Calculated properties

LaYO3 (lanthanum yttrium oxide) (space group P2_1/m) by LDA -> formation energy -3.8 eV/atom
Ge8SSe5Te2 (space group Pm) by HSE06@PBE -> calculated band gap 0.8 eV
In2GaNAs2 (space group Imm2), (100) face, thickness t = 7.8 Å by WC (remark: doubtful: it includes the strain energy of another functional's geometry) -> surface energy 0.4 J/m2
Cd2SSe (space group P-4m2), +3% biaxial strain in the (001) plane by PBEsol -> calculated widest gap near the Fermi level 0.530 eV, calculated gap between filled and empty levels 0.530 eV
Mg3P2 (magnesium phosphide) (space group P-3m1), (11-20) face, thickness t = 10.3 Å by LAK (remark: doubtful: it includes the strain energy of another functional's geometry) -> surface energy 0.9 J/m2
TiTaC2 (space group R-3m), (11-20) face, thickness t = 9.3 Å by rev-vdW-DF2 (remark: doubtful: it includes the strain energy of another functional's geometry) -> surface energy 3.9 J/m2
In3PAs2 (space group P3m1) by HSE06+D3(BJ) -> calculated smallest direct gap 0.485 eV [measured: In3PAs2 (alloy, F-43m): band gap 0.7 eV (0 K, transmission edge and photoluminescence)]
PtPdSi (space group I-4m2), (100) surface, 6.1 Å film by PW91 -> density of states within about 0.2 eV of the Fermi level 0.235 states/eV per atom
GaP (gallium phosphide), Mg_Ga, 6.25% Mg substitution by rSCAN -> calculated widest gap near the Fermi level 1.855 eV, calculated gap between filled and empty levels 0.000 eV [measured: undoped GaP (F-43m): band gap 2.26 eV (approximate)]
MnBi2Se4 (space group P-1), neutral Mn-on-Bi antisite (6-fold site), 28-atom cell by PBEsol (remark: not the ground state) -> mean outward shift of the defect site's first shell of neighbours -0.218 Å, largest shift of a host atom 0.310 Å
silver indium telluride chalcopyrite, (110) face, thickness t = 9.0 Å by HSE06@PBE -> ionization potential 5.5 eV
In2AlP2As (space group P3m1) by rev-vdW-DF2 (remark: doubtful: it includes the strain energy of another functional's geometry) -> formation energy -0.3 eV/atom
YScInN3 (space group I4mm), (110) face, thickness t = 7.0 Å by PBEsol -> surface energy 1.0 J/m2
SnSi7 (space group Amm2), Bi substituting for Sn, 1 in 4 by r²SCAN -> lattice constant a 3.933 Å, lattice constant b 7.947 Å, lattice constant c 11.16 Å, mean distance from the doped site to its 4 nearest neighbours 2.629 Å, change in volume per atom 0.316 %
SnGe3 (space group R3m), (11-20) face, film thickness: 8.5 Å, termination: H by r²SCAN -> electron affinity 3.7 eV
defect stannite zinc indium selenide by HSE06@PBE -> calculated band gap 1.7 eV [measured: ZnIn2Se4 (I-42m): band gap 1.82 eV (film, 293 K, optical absorption)]
WMoS2Te2 (space group P3m1), As substituting for S (next to 3 W), 25% As by rVV10 (remark: doubtful) -> lattice constant c 13.23 Å
PtSeTe (space group Cm), (010) face, thickness t = 7.8 Å by r²SCAN -> calculated band gap 0.0 eV
rhombohedral antimony triiodide by PBEsol+D3(BJ) -> calculated band gap 1.9 eV [measured: band gap 2.3 eV]
monoclinic hafnium oxide by PBE (remark: doubtful: it includes the strain energy of another functional's geometry) -> formation energy -3.5 eV/atom [measured: formation enthalpy -1113 kJ/mol, or -3.845 eV/atom (monoclinic, 298 K)]
cubic silver oxide, (111) face, thickness t = 10.9 Å by PET-OMAD-S (machine-learned potential) -> surface energy 0.6 J/m2
Si2CGe (space group P3m1), neutral Si-on-Ge antisite (site 1 of 3), 36-atom cell by PBE -> mean outward shift of the defect site's first shell of neighbours -0.038 Å, largest shift of a host atom 0.042 Å
Ta2ReRu (space group Fm-3m), (110) face, thickness t = 9.0 Å by PBE -> work function 4.7 eV
WMoS2Se2 (space group P-6m2) by PBE0 (remark: doubtful: the step to a band edge, which was taken from another method's bands, may not hold here) -> calculated widest gap near the Fermi level 1.800 eV, calculated gap between filled and empty levels 1.800 eV [measured: WMoS2Se2 (alloy, P63/mmc): optical gap 1.74 eV (nanostructure, UV-Vis absorbance)]